DFT results

tetragonal HfFr4Te4 (I-42m), (110) surface plane, 5.5 Å thick film by HSE06 => E_vac − E_CBM 1.80 eV
orthorhombic SiAs2, freestanding sheet, 3-layer by LDA => E_vac − E_CBM 4.03 eV
ScSe2, neutral vacant selenium site (4-fold site) in a sheet, calculated in a cell of 36 atoms by r²SCAN => E_vac − E_CBM 4.36 eV
monoclinic SnH2F2 (P21), freestanding sheet, 1-layer by r²SCAN-L => E_vac − E_CBM 1.72 eV
tetragonal Al2Sr3O6 (I4/mmm), (101) surface plane, 7.4 Å thick film by r²SCAN+D4 => E_vac − E_CBM 1.78 eV
orthorhombic LiO3 (Imm2), (100) surface plane, 5.4 Å thick film by MS1 => E_vac − E_CBM 4.79 eV
tetragonal Ga2PBi (I-42d), (110) surface plane, 8.3 Å thick film by MGGAC => E_vac − E_CBM 3.85 eV
rhombohedral HfS2 (R-3m), freestanding sheet, 3-layer by rVV10 => E_vac − E_CBM 5.35 eV
trigonal Mg2CaAsSb (P3m1), (11-20) surface plane, 11.2 Å thick film by LDA => E_vac − E_CBM 3.72 eV
monoclinic ordered Hg0.2Zn0.8S0.4Te0.6 (Cm), (010) surface plane, 4.1 Å thick film by vdW-DF3-opt1 => E_vac − E_CBM 3.59 eV
monoclinic ordered PbSe0.5Te0.5 (P2/m), (110) surface plane, 11.5 Å thick film by HSE06 => E_vac − E_CBM 3.93 eV
Fr3OI (P63/mmc), (10-10) surface, 14.1 Å film by r²SCAN => E_vac − E_CBM 1.47 eV
beta-InSe, freestanding sheet, 1-layer by LDA => E_vac − E_CBM 4.50 eV [measured: InSe (layered, R3m): electron affinity 4.45 eV (few layers)]
K2MnHgCl6 (P-1), (110) surface, 3.6 Å film by r²SCAN+rVV10 (remark: not the ground state) => E_vac − E_CBM 3.40 eV
BeZn2S3 (Imm2), (010) surface, 16.5 Å film by MGGAC => E_vac − E_CBM 2.89 eV
trigonal Mg2SrP2O8 (P-3), (10-11) surface plane, 11.8 Å thick film by rMS-RPBEl => E_vac − E_CBM 1.30 eV
In2Al3P5 (R3m), (11-20) surface, 4.0 Å film by HSE06 => E_vac − E_CBM 3.46 eV
Ge5S2SeTe2 (Cm), (010) surface, 7.9 Å film by MS-PBEl => E_vac − E_CBM 4.24 eV
CdPb4Te5, (100)-oriented film, thickness ≈ 8 Å, indexed as {322} in the underlying cubic cell by HISS => E_vac − E_CBM 4.09 eV
orthorhombic Ga3PAs2 (Cmc21), (010) surface plane, 10.2 Å thick film by GGA-PBEsol => E_vac − E_CBM 3.95 eV
Li6S2Se (I4/mmm), (101) surface, 7.9 Å film by HSE06 => E_vac − E_CBM 1.42 eV
Ge2SeTe (Pmc21), sheet, 3 layers by TASK (remark: doubtful: the cells may differ in a second way, such as a distortion that only some of them made, so their differences needn't come from the stated change) => E_vac − E_CBM 3.37 eV
monoclinic Na2CN2 (C2/m), (010) surface plane, 19.8 Å thick film by r²SCAN+rVV10 => E_vac − E_CBM 1.24 eV
rhombohedral CrCl3 (R-3), freestanding sheet, 1-layer by rev-vdW-DF2 => E_vac − E_CBM 4.99 eV